Computed values

According to DFT (PBE), Zr2V3N5 (R-3m) (-2.25% uniaxial strain along [0001], other dimensions held) has a mean distance to the nearest neighbour of 2.129 Å, a shortest distance from V to its first shell of neighbours of 2.082 Å and a longest distance from V to its first shell of neighbours of 2.101 Å.
According to DFT (PBEsol), monoclinic Al₂NP (Cm) has a bulk modulus of 117 GPa.
According to DFT (PBEsol), rhombohedral Co₃PtSi₄ (R3) has a density of states within about 0.2 eV of the Fermi level of 0.442 states/eV per atom.
According to DFT (r2SCAN), rock-salt HgSe (Fm3̄m) has a bulk modulus of 67 GPa. In the lab, HgSe (F-43m) shows a bulk modulus of 50 GPa.